Computed values

| formula | symmetry | system | functional | remark | result | experiment |
|---|---|---|---|---|---|---|
| tetragonal BaSrZr2O6 | I-42m | - | DFT (PBE) | doubtful | enthalpy of formation -3.3 eV atom⁻¹ | - |
| rock-salt ZrN | Fm-3m | (110) surface, 9.7 Å film | DFT (PBE) | - | near-Fermi-level density of states (DOS, window half-width ≈ 0.2 eV) 0.340 states/eV per atom | - |
| trigonal Zn6As3BrCl2 (10-10) | P31m | 18.5-Å-thick slab | DFT (PBEsol) | - | electron affinity (EA) 4.5 eV | - |
| KHF2 | I4/mcm | - | RPBE | - | cell volume per atom 16 Å3/atom | volume 13.68 Å³/atom (diffraction) |
| hexagonal Sr3CrN3 (0001) | P6_3/m | 10.5-Å-thick slab | DFT (PBE) | doubtful | electron affinity (EA) 2.3 eV | - |
| InGaNSb | R3m | - | PBEsol+D3(BJ) | doubtful: it includes the strain energy of another functional's geometry | enthalpy of formation 0.1 eV atom⁻¹ | - |
| hexagonal ZrWC2 (11-20) | P-6m2 | 9.3-Å-thick slab | DFT (PBEsol) | - | E_surf 3.6 J/m2 | - |
| Y4C4I3Br | - | ultrathin sheet | DFT (PBEsol) | - | enthalpy of formation -1.1 eV atom⁻¹ | - |
| CuPt-type In0.5Ga0.5As | - | neutral vacancy on the As sublattice (next to 1 Ga and 3 In), supercell of 28 atoms | DFT (PBEsol) | - | average outward relaxation of the first-neighbor shell around the defect -0.254 Å; maximum atomic displacement in the host lattice 0.518 Å | - |
| tetragonal La2Sb (100) | I4/mmm | 9.3-Å-thick slab | DFT (PBE) | - | near-Fermi-level density of states (DOS, window half-width ≈ 0.2 eV) 1.401 states/eV per atom | - |
| TiSSe | P-3m1 | Br substituting for S, 1 in 8 | r2SCAN+D3(BJ) | - | ΔE_sub -0.2 eV | - |
| orthorhombic W2MoSi6 | C222 | neutral vacancy on the Si sublattice (next to 1 Mo, 5 Si and 4 W), pure-element reservoirs, 36-atom supercell | PET-OMat-S (machine-learned potential) | - | defect formation enthalpy ΔHf 0.7 eV | - |